MnNiCuSb (F-43m): theory against experiment

Net moment
- calculated, r²SCAN: 1.097 μB/atom
- experiment: 0.9625 μB (saturation moment per atom, LiMgPdSb-type cubic Heusler, powder, 5 K, SQUID VSM magnetisation)